BaMn2S3 (Cmcm) by HSE06 -> theoretical band gap 2.77 eV
Rb2TeI6 (I4/m) by HSE06 -> theoretical band gap 1.98 eV; vs measured: Rb2TeI6 (P4/mnc): optical gap = 1.43 eV (optical)
FrKAu2Cl6 (P1) by HSEsol -> theoretical band gap 2.06 eV
germanium ditelluride (GeTe2) (I-42d) by HSEsol -> theoretical band gap 0.82 eV; vs measured: GeTe2 (phase not stated): optical gap = 0.84 eV (film, annealed at 60 °C, partly crystallised, Tauc plot)